DFT results

Sr2Ni2SiGe5 in #38
functional: GGA-PBEsol
volume: 18.3 Å³/atom

TaNbMoRh in F-43m
functional: r²SCAN
volume: 16.2 Å³/atom

YAuP in #187
functional: HSE
volume: 19.9 Å³/atom

In2GaAs2Sb in #1
functional: PET-OMAD-S (machine-learned potential)
volume: 28.2 Å³/atom

SbTe5 in #10, ε_biax = +3% in the (001) plane
functional: GGA-PBEsol
volume: 31.8 Å³/atom

VTa4HfC6 in #164
functional: r2SCAN+D3(BJ)-ATM
volume: 10.9 Å³/atom

WMoO4 in #65, -0.75% axial strain in the [001] direction
functional: r2SCAN-L
volume: 11.1 Å³/atom

Cs4SeS5 in #8
functional: TM
volume: 33.4 Å³/atom

TaNb3P2N2 in #8
functional: r2SCAN+rVV10
volume: 13.4 Å³/atom

BaAlF6 in #225
functional: mBEEF
volume: 21.1 Å³/atom

LiTe2S in #8
functional: r2SCAN+SOC
volume: 26.7 Å³/atom

MnAg2 in #129
functional: OFR2
remark: not the ground state
volume: 15.8 Å³/atom

CaGa3Al in #107, at p = 2 GPa
functional: GGA-PBEsol
volume: 19.3 Å³/atom

Mg4ZnS3Se2 in #160, ε_biax = -0.5% in the (0001) plane
functional: optPBE-vdW
volume: 23.8 Å³/atom

TiMn2Ga in #225
functional: OFR2
remark: doubtful
volume: 12.7 Å³/atom

tin tetrachloride in #121
functional: r2SCAN+D3(BJ)
volume: 30.6 Å³/atom

LuScInF7 in Amm2
functional: SevenNet-0 (machine-learned potential)
volume: 15.8 Å³/atom

CdZn4Se5 in #160, ε_biax = -0.75% in the (0001) plane
functional: r2SCAN+D3(BJ)
volume: 23.3 Å³/atom

InAl4As2Sb3 in #8, -1% axial strain in the [010] direction
functional: HSE
volume: 27.4 Å³/atom

HgCd2Sn2Te5 in #44
functional: PET-OMAD-S (machine-learned potential)
volume: 28.4 Å³/atom

Cs2KRbTe2 in #115
functional: r²SCAN
volume: 55.0 Å³/atom

calcium stannate in #12
functional: r2SCAN+rVV10
volume: 13.5 Å³/atom
measured: CaSnO3 (Pm-3m): volume 10.97 Å³/atom (diffraction)

Ta2ZnC in R-3m
functional: DFT-LDA
volume: 13.6 Å³/atom

nitrogen dioxide in #2, at p = 4 GPa
functional: sX-LDA
volume: 9.8 Å³/atom
measured: NO2 (P21/c) at ambient pressure: volume 13.54 Å³/atom (228 K, diffraction)

GaAl2As2Bi in Cm
functional: PET-OMat-S (machine-learned potential)
volume: 26.6 Å³/atom

CaAg in #63
functional: r²SCAN
volume: 26.8 Å³/atom
measured: volume 27.05 Å³/atom (diffraction)

Ta3Ru in P4/mmm
functional: PET-OMAD-S (machine-learned potential)
volume: 16.5 Å³/atom

NiAs-type magnesium selenide, ε_biax = +0.75% in the (0001) plane
functional: HSE12
volume: 20.5 Å³/atom

HgZn2S2Te in P3m1
functional: DFT-LDA
volume: 23.5 Å³/atom

Mg2TaN3 in #36
functional: GGA-PBEsol
volume: 13.1 Å³/atom

NiBi2 in #12, at p = 1 GPa
functional: GGA-PBEsol
volume: 22.6 Å³/atom

Ca3BAsO3 in P63/mmc
functional: r2SCAN+D4
volume: 16.7 Å³/atom